Simulation summary

Compound; Symmetry; Case; Theory; Remark; Result; measured
tetragonal CrMo₃Nb₄ (110) surface; P4/mmm; 4.5 Å thick; HSE12; -; magnetization M 0.48 μB/atom; -
rhombohedral Nb₂CuLiSe₆; R3; -; r²SCAN; doubtful; harmonic average of the effective mass of holes over crystal directions 0.431 m_0; -
FrNa2SbS4; I-42m; Sn substituting for Sb, 1 in 4; HSE12; -; "computed widest band gap in the vicinity of the Fermi level 2.903 eV; net spin magnetisation per cell 1 Bohr magnetons; maximum spin magnetic moment on a single atom 0.150 Bohr magnetons"; -
monoclinic Al₆Ag₆Ca; C2/m; neutral point defect V_Ag (site 2 of 3), supercell size: 26 atoms; optB88-vdW; -; electronic density of states near the Fermi level (within about 0.4 eV) 0.310 states/eV per atom; -
Cu3Nb2O8; P-1; -; PBE0; not the ground state; "computed HOMO-LUMO energy gap ΔE_HL 3.680 eV; maximum spin magnetic moment on a single atom 0.762 Bohr magnetons"; ordered moment 0.69 μB (triclinic, polar helicoidal magnetic phase, powder, for Cu, 1.6 K)
trigonal ordered InSe₀.₈₇₅S₀.₁₂₅; P3m1; -; HISS; -; "computed widest band gap in the vicinity of the Fermi level 1.506 eV; computed HOMO-LUMO energy gap ΔE_HL 1.506 eV"; -
Nb5Bi; C2/m; Sb substituting for Bi, 1 in 4; MACE-MPA-0 (machine-learned potential); -; energy of substitution -0.94 eV; -
orthorhombic strontium metatantalate; Pnma; point defect K_Sr, on 1 of 4 sublattice sites; r²SCAN; -; "net spin magnetisation per cell 1 Bohr magnetons; maximum spin magnetic moment on a single atom 0.531 Bohr magnetons"; -
trigonal SnAl₂Sr₃O₉; P3̄m1; -; r²SCAN; doubtful: the average over energy may be far from the value at the Fermi level itself, and can even change the other way; electronic density of states near the Fermi level (within about 0.4 eV) 0.576 states/eV per atom; -
tetragonal Al₅Rh₄Ir; P4/mmm; neutral point defect V_Rh (site 1 of 2), supercell size: 40 atoms; LDA; -; electronic density of states near the Fermi level (within about 0.4 eV) 0.288 states/eV per atom; -
tetragonal Zn₅Zr₄Ca (110) surface; P4/mmm; 4.7 Å thick; HSE06; -; computed electronic band gap 0.00 eV; -
tetragonal GaZnCo₂Ir₂Ti₂; P4̄m2; -; r²SCAN+rVV10; -; "electronic density of states near the Fermi level (within about 0.4 eV) 0.341 states/eV per atom; spin polarisation of the electronic states near the Fermi level 53.36 %; maximum spin magnetic moment on a single atom 1.086 Bohr magnetons"; -
monoclinic Rh₃Ir₇ (110) surface; C2/m; 11.0 Å thick; HSE06; -; computed electronic band gap 0.00 eV; -
MgIn4Ga4; I4/mmm; (001) surface, 9.4 Å film; GAM; doubtful: it includes the strain energy of another functional's geometry; specific surface energy 0.40 J m-2; -
Mg2Cd3S4Se; Imm2; (010) surface, 8.2 Å film; r²SCAN+rVV10; -; electron affinity (EA) 3.81 eV; -
Hf₄O; -; (010)-cut slab, ca. 14 Å thick, outermost hafnium exchanged for zirconium; r²SCAN; -; work function 3.27 eV; -
orthorhombic W₂TaHfSi₂; Fmm2; neutral point defect Ta_W, supercell size: 36 atoms; PBEsol; -; electronic density of states near the Fermi level (within about 0.4 eV) 0.653 states/eV per atom; -
CdAt2; R-3m; sheet, 4 layers; r²SCAN+D3(BJ); -; harmonic average of the effective mass of holes over crystal directions 0.539 m_0; -
monoclinic GaMnCa₂O₅; Cm; point defect P_O (next to 1 Ga), on 1 of 20 sublattice sites; HSE06; doubtful: it includes the strain energy of another functional's geometry; energy of substitution 5.77 eV; -
tetragonal PdPt₂Fe₃; P4/mmm; -; EAM (force field); -; lowest zone-center optical phonon frequency (negative if imaginary) 64.08 1/cm; -
orthorhombic ordered Cd₀.₅Zn₀.₅O (010) surface; Pna2₁; 13.7 Å thick; PBEsol+U; doubtful: it includes the strain energy of another functional's geometry; specific surface energy 0.94 J m-2; -
Rb2PdSSe; Imm2; (100) surface, 5.6 Å film; mBEEF; -; work function 3.08 eV; -
tetragonal rubidium tetrachlorochromate(II); I4/mmm; (100) slab, 9.9 Å thick; r²SCAN; -; "electronic density of states near the Fermi level (within about 0.2 eV) 0.131 states/eV per atom; spin polarisation of the electronic states near the Fermi level 100 %; maximum spin magnetic moment on a single atom 3.696 Bohr magnetons"; -
rhombohedral zinc hexafluorostannate (101̄0) surface; R3̄; 7.6 Å thick; PET-MAD-S 1.6+D3(BJ) (machine-learned potential); -; specific surface energy 0.94 J m-2; -